First-principles data

HSE gives orthorhombic CuRh₂Ta in Pmmm a density of states within about 0.2 eV of the Fermi level of 0.169 states/eV per atom, a mean Fermi velocity of 4.996 10⁵ m/s, a shear modulus (Hill average) of 97.09 GPa, a Young's modulus (Hill average) of 255.1 GPa, a Poisson's ratio (Hill average) of 0.314 and a longitudinal speed of sound in a polycrystal of 5.224 km/s.

GGA-PBEsol predicts that RuPtO4 in Cmmm (at 4 GPa) has a density of states within about 0.2 eV of the Fermi level of 0.616 states/eV per atom.

r²SCAN predicts that Co3Si in P63/mmc (+2.4% uniaxial strain along [0001]) has a density of states within about 0.2 eV of the Fermi level of 0.923 states/eV per atom, an energy relative to the unstrained cell of 8.151 meV/atom and a uniaxial stress, positive in tension of 10.46 GPa.

TM gives BaTi2N3 in Immm a density of states within about 0.2 eV of the Fermi level of 0.367 states/eV per atom.

PBEsol+SOC gives orthorhombic Pd₃Sr₂ in Immm a density of states within about 0.2 eV of the Fermi level of 0.357 states/eV per atom.

optB88-vdW predicts that monoclinic Al₂B₂N₂SbAs in Cm has a density of states within about 0.2 eV of the Fermi level of 0.039 states/eV per atom.

OFR2 gives RhCuAl6 in P4/mmm a density of states within about 0.2 eV of the Fermi level of 0.396 states/eV per atom.

LDA gives tetragonal PdPtHf₂ in P4/mmm a density of states within about 0.2 eV of the Fermi level of 0.861 states/eV per atom and a mean Fermi velocity of 5.640 10⁵ m/s.

GGA-PBEsol predicts that tetragonal CuSc₂Mg₂ in I4/mmm has a density of states within about 0.2 eV of the Fermi level of 0.880 states/eV per atom, a shear modulus (Hill average) of 29.14 GPa, a Young's modulus (Hill average) of 74.66 GPa, an elastic constant C11 of 95.58 GPa, an elastic constant C12 of 37.45 GPa and an elastic constant C13 of 48.79 GPa.

HSE predicts that hexagonal InAg₂Au₃ in P-6m2 (sheared by +1.5% between the [11-20] and [0001] axes) has a density of states within about 0.2 eV of the Fermi level of 0.224 states/eV per atom, an energy relative to the unstrained cell of 0.199 meV/atom and a shear stress of 0.276 GPa.

LDA gives WSi in P213 (on the lattice of CrSi) a density of states within about 0.2 eV of the Fermi level of 0.467 states/eV per atom.

GGA-PBEsol predicts that tetragonal Co₂IrTi₃ in P4/mmm has a density of states within about 0.2 eV of the Fermi level of 1.115 states/eV per atom, a spin polarisation near the Fermi level of 3.06 %, a shear modulus (Hill average) of 60.31 GPa, a Young's modulus (Hill average) of 164.3 GPa, an elastic constant C11 of 274.5 GPa and an elastic constant C12 of 130.1 GPa.

LDA+U gives Nd3InN in Pm-3m a density of states within about 0.2 eV of the Fermi level of 0.435 states/eV per atom, a spin polarisation near the Fermi level of -6.61 % and a largest spin moment on one atom of 2.930 μB.

rVV10 predicts that B19 AuTi in Pmma (+1% (001) biaxial strain) has a density of states within about 0.2 eV of the Fermi level of 0.955 states/eV per atom, a mean Fermi velocity of 2.891 10⁵ m/s, a spin polarisation near the Fermi level of 21.52 %, a largest spin moment on one atom of 0.694 μB, an energy relative to the unstrained cell of 1.735 meV/atom and a mean in-plane stress, positive in tension of 1.741 GPa. In the lab, AuTi (Pmma) shows an ordered moment of 0.15 μB (for Ti, at 2 K, by neutron diffraction, on a polycrystal).

r2SCAN+D3(BJ)+SOC gives hexagonal IrTiGe in P6₃/mmc (remark: doubtful) a density of states within about 0.2 eV of the Fermi level of 0.555 states/eV per atom.

WC gives tetragonal WGeSi in I4mm a density of states within about 0.2 eV of the Fermi level of 0.163 states/eV per atom and a mean Fermi velocity of 4.900 10⁵ m/s.